DFT results

Compound  Space group  System  expt.  Method  Remark  Result
wurtzite zinc(II) sulfide  P6_3mc  P = 10 GPa  ZnS (F-43m) at ambient pressure: transverse speed of sound = 2.776 km/s (295 K, Voigt-Reuss-Hill average of measured elastic constants); ZnS (P63mc) at ambient pressure: C13 = 46 GPa (single crystal, ultrasonic), C33 = 140 GPa (single crystal, ultrasonic), C44 = 28.6 GPa, Poisson's ratio = 0.31 (single crystal); ZnS (phase not stated) at ambient pressure: longitudinal speed of sound = 5.47 km/s  PBEsol  -  elastic constant C13 88.94 GPa; elastic constant C33 198.5 GPa; elastic constant C44 25.13 GPa; Poisson's ratio (Hill average) 0.382; longitudinal speed of sound in a polycrystal 5.899 km/s; transverse speed of sound in a polycrystal 2.579 km/s
ZnBeSe2  R3m  -  -  PBE0@PBE  -  calculated band gap 4.1 eV
MoVTiC2  R3m  -  -  r²SCAN  -  lowest optical phonon at the zone centre (negative if imaginary) 151.9 cm⁻¹
LaPb3  Pm-3m  at 4 GPa  -  r²SCAN+D3(BJ)  doubtful  mean Fermi velocity 5.778 10⁵ m/s